C11H5N3O4 (P-1): calculated and measured properties

Volume: calculated: r²SCAN+rVV10 10.74 Å³/atom | measured: 11.46 Å³/atom (295 K, diffraction)